Computed values

crystal & space group & system & functional & remark & highest Γ-point phonon frequency [cm-1] & experiment \\
\hline
Au2Al & Cmmm & - & DFT (PBEsol) & without LO-TO splitting & 264 & - \\
Pd$_{5}$Ge & R32, no. 155 & fixed Pd$_{5}$Sn cell & hybrid DFT (HSE06) & without LO-TO splitting & 196 & - \\
InZn$_{2}$Lu & Fm$\bar{3}$m, no. 225 & - & DFT (PBEsol) & without LO-TO splitting & 153 & - \\
AlInSc$_{2}$N$_{4}$ & R3m, no. 160 & - & DFT (PBEsol) & without LO-TO splitting & 675 & - \\
InBa$_{2}$O$_{3}$F & P4/nmm, no. 129 & - & DFT (PBEsol) & without LO-TO splitting & 579 & - \\
Ga$_{2}$AgZr & P4/mmm, no. 123 & - & DFT (PBEsol) & without LO-TO splitting & 224 & - \\
NbRu2Ga & Fm-3m & on the lattice of VRu2Ga & DFT (LDA) & without LO-TO splitting & 283 & - \\
LaTlTe$_{2}$ & R3m, no. 160 & - & DFT (PBEsol) & without LO-TO splitting & 132 & - \\
BeTe & P42/mnm & - & PBEsol+D3(BJ) & without LO-TO splitting & 531 & BeTe (F-43m): highest zone-centre phonon 461 cm⁻¹ (film, Raman scattering) \\
Cu3N & P6322 & - & AM05 & without LO-TO splitting & 535 & Cu3N (cubic anti-ReO3, Pm-3m): highest zone-centre phonon 629.1 cm⁻¹ (film, FTIR reflectivity and transmissivity) \\
AgInAu2 & Pmm2 & - & DFT (PBEsol) & without LO-TO splitting & 155 & - \\
Au$_{5}$Ta & C2/m, no. 12 & -1.5% equibiaxial strain in (001) & DFT (r2SCAN) & without LO-TO splitting & 162 & - \\
Al$_{2}$Ga$_{2}$As$_{3}$Sb & Cmm2, no. 35 & - & DFT (PBEsol) & without LO-TO splitting & 356 & - \\
La5NaS8 & I-4 & - & DFT (r2SCAN) & without LO-TO splitting & 286 & - \\
tetragonal silver indium disulfide & - & - & SevenNet-0 (machine-learned potential) & without LO-TO splitting & 292 & - \\
AuCa$_{2}$O$_{2}$Br & R$\bar{3}$m, no. 166 & - & DFT (r2SCAN) & without LO-TO splitting & 603 & - \\
Al$_{2}$In$_{3}$As$_{5}$ & R3m, no. 160 & - & SevenNet-l3i5+D3(BJ) (machine-learned potential) & without LO-TO splitting & 347 & - \\
Ga3AlAsBi3 & Pmm2 & - & DFT (r2SCAN) & without LO-TO splitting & 312 & - \\
Sr2Bi2O7 & Imma & +1% biaxial strain in the (010) plane, other dimensions held & hybrid DFT (HSE06) & without LO-TO splitting & 693 & - \\
PbB2GeO6 & R-3 & on the lattice of CaB2GeO6 & B3LYP & without LO-TO splitting & 1308 & - \\
InGa2Al2P5 & Imm2 & - & GFN1-xTB (tight binding) & without LO-TO splitting & 399 & - \\
HfSn2O6 & P-31m & +2.4% uniaxial strain along [0001], other dimensions held & hybrid DFT (HSE06) & without LO-TO splitting & 710 & - \\
Ti2CuAl8 & P4/mmm & - & DFT (PBEsol) & without LO-TO splitting & 353 & - \\
Pb$_{2}$AuNi & P$\bar{3}$m1, no. 164 & -3.6% (10$\bar{1}$0) biaxial strain, out-of-plane dimension fixed & hybrid DFT (HSE06) & without LO-TO splitting & 251 & - \\
AgYSSe & P2$_{1}$, no. 4 & - & DFT (r2SCAN) & without LO-TO splitting & 285 & - \\
tetragonal MgLi$_2$SiTe$_4$ & I$\bar{4}$2m & -2% uniaxial strain along [100] & DFT (r2SCAN) & without LO-TO splitting & 385 & - \\
distrontium copper trioxide & Immm, no. 71 & -1% uniaxial deformation along [001] & PET-MAD-S 1.6 (machine-learned potential) & without LO-TO splitting & 510 & - \\
TaMg$_{2}$N$_{3}$ & C2/m, no. 12 & - & PET-MAD-S 1.6+D3(BJ) (machine-learned potential) & without LO-TO splitting & 761 & - \\
Ga$_{5}$As$_{2}$Sb$_{3}$ & Imm2, no. 44 & - & DFT (r2SCAN) & without LO-TO splitting & 254 & - \\
Ni$_{3}$Sc$_{2}$Ca & P4/mmm, no. 123 & - & PET-OMat-S (machine-learned potential) & without LO-TO splitting & 252 & - \\
magnesium tin nitride & I$\bar{4}$2d, no. 122 & - & DFT (PBEsol) & without LO-TO splitting & 636 & - \\
Cu$_{3}$V & Pm$\bar{3}$m, no. 221 & - & optB88-vdW & without LO-TO splitting & 238 & - \\